Simulation summary

| Compound | Symmetry | Case | Functional | Result | measured |
|---|---|---|---|---|---|
| AgCuSnSe3 | Cm, no. 8 | uniaxial ε_[100] = +1.5%, ε⊥ = 0 | DFT (PBEsol) | avg. NN distance rNN 2.461 angstrom; distance from copper to the closest atom in its first coordination shell 2.385 angstrom; first-shell Cu bond distance (max.) 2.436 angstrom | - |
| hexagonal NiSb | - | - | DFT (PBE) | average volume per atom 18 A^3/atom | volume 17.28 Å³/atom (diffraction) |
| InBSi | P63/mmc, no. 194 | - | DFT (r2SCAN) | E_form 0.3 eV per atom | - |
| ordered ReTe1.75S0.25 | Cm, no. 8 | - | rev-vdW-DF2 | average volume per atom 24 A^3/atom | - |